We ran PET-MAD-S 1.6 (machine-learned potential) on GaCuF4 (space group P-43m, No. 215) (at a pressure of 4 GPa) and found that its average volume per atom is 13.7 Å3/atom.
When C14H10N4O4 (space group P-1, No. 2) is calculated with HSE06+D3, the average volume per atom is 10.5 Å3/atom. As measured, it has a volume of 10.53 Å³/atom (298 K, diffraction).
We ran DFT-r2SCAN on Mg3Nb2O8 (space group C2/m) (-3% uniaxial strain along [100]) and found that its average volume per atom is 11.6 Å3/atom.
We ran DFT-PBEsol on SnAg2Pd3 (space group Cmmm, No. 65) and found that its average volume per atom is 16.1 Å3/atom.
When rutile SnO2 (space group P42/mnm) (-1.5% biaxial strain in the (100) plane) is calculated with WC, the average volume per atom is 12.5 Å3/atom. Measurements on unstrained SnO2 (P42/mnm) find a volume of 11.92 Å³/atom (diffraction).
When Pb2BaRb2Te4 (space group C2/m, No. 12) is calculated with PET-OMat-S (machine-learned potential), the average volume per atom is 43.9 Å3/atom.
We ran DFT-r2SCAN on CdSiSe (space group P3m1) (at 1 GPa) and found that its average volume per atom is 21.1 Å3/atom.
When Sn2ZrLa2 (space group Immm, No. 71) is calculated with r2SCAN+D3(BJ)-ATM, the average volume per atom is 30.2 Å3/atom.
We ran DFT-r2SCAN on Zn10Au3NiMg2 (space group Cm, No. 8) and found that its average volume per atom is 15.5 Å3/atom.
When WIn6O12 (space group R-3, No. 148) (uniaxial [0001] strain of +3.6%) is calculated with TPSS, the average volume per atom is 12.8 Å3/atom. Experiment gives unstrained WIn6O12 (R-3) a volume of 12.19 Å³/atom (diffraction).
We ran DFT-HSE06 on hexagonal MoSi2 (uniaxial [11-20] strain of -0.5%) and found that its average volume per atom is 13.1 Å3/atom. As measured, unstrained MoSi2 (I4/mmm) has a volume of 13.42 Å³/atom (diffraction).
When Ta2Zr2S6TeSe (space group Cm) is calculated with DFT-HSE06, the average volume per atom is 24.8 Å3/atom.
When AuKO2 (space group Cmcm, No. 63) is calculated with MACE-MPA-0 (machine-learned potential), the average volume per atom is 21.0 Å3/atom. When AuKO2 (Pmmm) is measured, the volume is 15.75 Å³/atom (diffraction).
When Eu2Ta2O7 (space group Cmcm) is calculated with PBE+U, the average volume per atom is 14.4 Å3/atom. Measurements on it find a volume of 13.88 Å³/atom (diffraction).
When ordered Zr0.5Ti1.5B (space group Cm, No. 8) is calculated with DFT-PBEsol, the average volume per atom is 13.6 Å3/atom.
When Zn5Be2S7 (space group R3m, No. 160) ((0001)-plane biaxial strain: +1%) is calculated with DFT-HSE06, the average volume per atom is 18.6 Å3/atom.
When Cu2Sr2SiGe5 (space group Amm2, No. 38) is calculated with DFT-PBEsol, the average volume per atom is 19.2 Å3/atom.
When YbLaSe2S (space group Cmc21, No. 36) (uniaxial [010] strain of +1.5%) is calculated with DFT-HSE06, the average volume per atom is 25.9 Å3/atom.
We ran DFT-HSE06 on orthorhombic VInO4 ((001)-plane biaxial strain: +2%) and found that its average volume per atom is 14.0 Å3/atom. As measured, unstrained VInO4 (Cmcm) has a volume of 13.53 Å³/atom (diffraction).
When CuCaO2 (space group Cmmm, No. 65) (uniaxial [001] strain of +1%) is calculated with SevenNet-l3i5 (machine-learned potential), the average volume per atom is 12.2 Å3/atom.
When ScBi2SbTe6 (space group Pm, No. 6) is calculated with rVV10, the average volume per atom is 34.4 Å3/atom.
We ran GFN1-xTB (tight binding) on WSe3 (space group Pm-3m, No. 221) and found that its average volume per atom is 29.5 Å3/atom.
We ran DFT (LDA) on CsBH2F2 (space group Imm2, No. 44) and found that its average volume per atom is 15.2 Å3/atom.
When FeCrH (space group Pmma, No. 51) is calculated with GAM, the average volume per atom is 7.8 Å3/atom.